Calculated properties

Cd2Cu5O7 (R3m) by PBEsol → formation energy per atom -0.55 eV atom⁻¹
Fe2Ga2Si (C2/m) by PBEsol → V/N 12.8 Å3/atom
GaAl2B2P5 (R3m) by r²SCAN → calculated bandgap energy 1.04 eV
WNi2Cu (P4/mmm) by HSE06 (remark: doubtful: it includes the strain energy of another functional's geometry) → formation energy per atom 0.13 eV atom⁻¹
TeP2O6F2 (P-3) by r²SCANh → calculated minimum vertical band gap 5.029 eV
AlB4N5 (R3m), -0.5% biaxial strain in the (0001) plane by PBEsol (remark: without LO-TO splitting) → ω_max(Γ) 1249 cm-1
tetragonal LaVO4 (I41/amd), +1% uniaxial strain along [001] by PBEsol → V/N 15.0 Å3/atom [experiment: unstrained LaVO4 (P21/c): volume = 13.90 Å³/atom (293 K, diffraction)]
ordered In0.25Al0.75As (P-43m), -1.6% uniaxial strain along [001] by mBJ → calculated minimum vertical band gap 2.078 eV
PtPd2Ga (P4/mmm) by r²SCAN → ρ 13.45 g/cc, average nearest-neighbour interatomic distance 2.740 Å, a-axis length 3.876 Å, lattice parameter c 3.926 Å, average nearest-neighbor distance at the 12-coordinate Ga site 2.752 Å
ordered AuTe0.5S0.5 (Cmc2_1) by HSE06 (remark: doubtful: it includes the strain energy of another functional's geometry) → formation energy per atom 0.11 eV atom⁻¹
SrPbHf2O6 (Imm2), -2% uniaxial strain along [001] by r²SCAN → V/N 13.7 Å3/atom
ZrO2 (P42/nmc), -2% biaxial strain in the (100) plane by PET-MAD-S 1.6 (machine-learned potential) → E_strain 8.823 meV/atom, average in-plane stress (tensile positive) -6.511 GPa